DFT results

Compound & Space group & Case & Functional & Remark & Result & measured \\
\hline
NiTa2O6 & P42/mnm & - & PBE & - & E_form -2.36 eV atom⁻¹ & - \\
monoclinic CuNb3O8 & P2_1/c, No. 14 & - & optB86b-vdW & - & computed minimum direct energy gap 0.88 eV & smallest direct gap = 1.45 eV (powder, optical absorption edge) \\
tetragonal RhGa3 & P4_2/mnm, No. 136 & - & PET-OMat (a learned potential that was trained on PBE), at its own relaxed structure and not DFT's & - & E_form -0.41 eV atom⁻¹ & formation enthalpy = -179 kJ/mol (by direct synthesis calorimetry) \\
vulcanite CuTe & Pmmn, No. 59 & - & r2SCAN0 & - & cell length a 3.087 Å; length of lattice vector b 4.121 Å; c lattice constant 7.381 Å & a = 3.1, b = 4.02, c = 6.86 Å (diffraction, on the paper's own axes) \\
Tl3AsS4 fangite & - & - & vdW-DF2 & - & V/N 32.0 Å³/atom & volume = 27.39 Å³/atom (diffraction) \\
FeO & Fm-3m & - & AM05 & - & computed E_gap 0.00 eV & - \\
beta-NiS & - & - & r2SCAN & - & crystal cohesive energy 4.24 eV atom⁻¹ & cohesive energy = 4.12 eV per atom (millerite) \\
orthorhombic Li2Mo2O5(SeO3)2 & Pmn2_1, No. 31 & geometry optimized with r2SCAN & G0W0@HSE06 & - & computed minimum direct energy gap 5.08 eV & - \\
zinc-blende AlSb & - & - & HSE06+D3 & - & ion-clamped dielectric constant 9.78 & electronic permittivity = 9.88 (zincblende, 300 K) \\
Zn2Mo3O8 & P63mc & - & r2SCAN & - & E_form -2.00 eV atom⁻¹ & - \\
tetragonal Sr2CuO2Cl2 & I4/mmm, No. 139 & - & RPBE & it relaxed far from the starting structure & V/N 22.6 Å³/atom & volume = 17.63 Å³/atom (diffraction) \\
rock-salt EuSe & Fm-3m, No. 225 & - & r2SCAN+D3 & - & net spin moment 3.50 μ_B/atom & saturation moment per atom = 3.35 μB (NaCl type, 0 K, ferromagnetic state in applied field) \\